Simulation summary

At the LDA level, GeSSe [P3m1, no. 156] (remark: without LO-TO splitting) shows a highest phonon wavenumber at q = 0 (without LO–TO splitting) of 353 cm-1. According to PET-OMAD-S (machine-learned potential), fluorite-type SrCl2 has an incompressibility of 37 GPa. As measured, SrCl2 (Fm-3m) has a bulk modulus of 33.5 GPa (fluorite, 300 K, adiabatic, from single-crystal constants, pulse ultrasonic elastic constants). According to PET-OMAD-S (machine-learned potential), ordered CuI0.75Br0.25 [P-43m, no. 215] has an incompressibility of 49 GPa. At the TPSS level, Ga3BAs4 [P-43m, no. 215] shows a volume per atom of 20.6 Å³ per atom. According to PBEsol, CuY [Pm-3m, no. 221] (remark: without LO-TO splitting) has a highest phonon wavenumber at q = 0 (without LO–TO splitting) of 149 cm-1. According to r²SCAN, ZrMo2 Laves phase (biaxial ε_∥ = +2.4%, (001) plane) has a phonon-induced electrical resistivity parallel to the basal plane at 300 K of 13.97 μΩ-cm, a phonon-limited resistivity along the c axis at 300 K of 14.24 μΩ-cm, a total EPC strength λ of 0.297 and an electron mean free path at 300 K of 9.480 nm. According to HSE06, GaAl2P2As [P3m1, no. 156] (lattice parameters set to InAl2P2As values) has a theoretical minimum vertical band gap of 2.086 eV. At the PET-OMAD-S (machine-learned potential) level, HfZrAlN3 [I4mm] shows a volume per atom of 10.7 Å³ per atom. At the SevenNet-l3i5 (machine-learned potential) level, rock-salt ScN [Fm-3m] (+0.75% biaxial strain in the (001) plane) shows a volume per atom of 11.6 Å³ per atom. As measured, unstrained ScN (Fm-3m) has a volume of 10.94 Å³/atom (diffraction). According to HSE06, beta-BeO ([100]–[001] shear strain: +0.75%) has a theoretical VBM–CBM gap of 9.10 eV. Experiment gives unstrained BeO (wurtzite, P63mc) a band gap of 10.6 eV. According to BLYP, fcc Pt has an electronic density of states near the Fermi level (within about 0.2 eV) of 2.049 states/eV per atom, a Fermi velocity averaged over the Fermi surface of 3.762 10⁵ m/s, a VRH shear modulus G of 31.75 GPa, a VRH-averaged elastic modulus E of 90.43 GPa, a C11 of 236.4 GPa and a C12 of 180.3 GPa. Measurements on Pt (Fm-3m) find a shear modulus of 62 GPa, a Young's modulus of 168 GPa (293 K), a C11 of 346.7 GPa (cubic, single crystal) and a C12 of 251 GPa (fcc). At the r²SCAN level, ordered Si0.5Ge0.5 [P-6m2, no. 187] (biaxial ε_∥ = +1.2%, (0001) plane) shows a volume per atom of 21.8 Å³ per atom. According to PBEsol, AlBNP [P3m1, no. 156] ([11-20] axis strained uniaxially by +1%) has a reciprocal of the direction-averaged inverse hole effective mass of 0.393 m0, a VRH shear modulus G of 114.3 GPa, a VRH-averaged elastic modulus E of 279.1 GPa, a strain energy E_s of 1.178 meV/atom and a uniaxial normal stress (compression negative) of 3.316 GPa. At the PBEsol level, AuAg2Sb [P-3m1] shows a volume per atom of 19.2 Å³ per atom. At the PBEsol level, Al3P2Sb [I-4m2, no. 119] shows a volume per atom of 23.1 Å³ per atom. According to r²SCAN, rock-salt TiN [Fm-3m, no. 225] has an electronic density of states near the Fermi level (within about 0.2 eV) of 0.409 states/eV per atom and a Fermi velocity averaged over the Fermi surface of 7.304 10⁵ m/s. According to LDA, rutile-type RhO2 has a lowest optical phonon frequency at Γ (imaginary shown as negative) of 126.7 cm-1. According to LDA, GaAl2AsSb2 [Cm, no. 8] has a volume per atom of 26.1 Å³ per atom. At the r²SCAN level, TaSbS2 [P-6m2, no. 187] shows a volume per atom of 20.9 Å³ per atom. At the EAM (force field) level, PtAg3 [Pmmm, no. 47] shows a VRH shear modulus G of 42.32 GPa, a VRH-averaged elastic modulus E of 115.0 GPa, a ν_VRH of 0.358, a longitudinal wave velocity of the polycrystalline aggregate of 3.765 km s⁻¹, a transverse wave speed c_T in a polycrystalline solid of 1.771 km s⁻¹ and a Debye temperature Θ_D from the average sound velocity of 235.7 K. According to PBEsol, VMoSi [F-43m, no. 216] has a theoretical VBM–CBM gap of 0.00 eV. According to LDA, ScInN2 [P-4m2] has a reciprocal of the direction-averaged inverse hole effective mass of 1.064 m0, a VRH shear modulus G of 45.38 GPa, a VRH-averaged elastic modulus E of 123.7 GPa, a C11 of 245.2 GPa and a C12 of 84.25 GPa. At the r²SCAN level, rock-salt NaBr (biaxial ε_∥ = -0.5%, (110) plane) shows a theoretical minimum vertical band gap of 5.032 eV. In experiments on unstrained NaBr (NaCl structure, Fm-3m), the band gap is 7.5 eV. According to r²SCAN, CsO [Immm, no. 71] has a volume per atom of 26.4 Å³ per atom. Experiment gives CsO (Immm) a volume of 26.11 Å³/atom (diffraction).